DFT results

compound	symmetry	case	theory	remark	electron affinity [eV]	experiment
Cd2PI(11-20) surface	P3m1, No. 156	4.3 Å film	PBEsol+D3	-	3.44	-
BaNCSCl(010) surface	P2_1/m, No. 11	6.9 Å film	PBE	-	1.40	-
GeBi2Te4	R3m, No. 160	sheet, 1 layer	r2SCAN+rVV10	doubtful	4.80	-
TiSnSe4	P21/m	sheet, 2 layers	PBE+D3(BJ)	-	5.37	-
Al2CS(11-20) surface	R3m, No. 160	5.2 Å film	PBE	-	4.34	-
NaBiS2	R-3m	(11-20) surface, 4.0 Å film	WC	-	2.58	-
BaSnS2	-	(010) film, about 12 Å thick, with Pb for the outermost Ba	PBE	-	3.10	-
B1 NaCl(001) surface	-	5.6 Å film	vdW-DF-cx	-	1.14	NaCl (Fm-3m): electron affinity 0.8 eV (published photoelectric threshold minus luminescence-excitation gap)
Cd5S2Se2Te	Imm2	(100) surface, 8.6 Å film	PBEsol	-	4.23	-
cotunnite (PbCl2)	Pnma, No. 62	(010) surface plane, 6.7 Å film	WC	-	4.65	-
LiGaO2(110) surface	P4/mmm, No. 123	4.2 Å film	PBE	-	4.59	-
2H-AlN(10-10) surface	-	10.8 Å film	HSE06@PBE	-	2.68	AlN (wurtzite, P63mc): electron affinity 1.9 eV (298 K)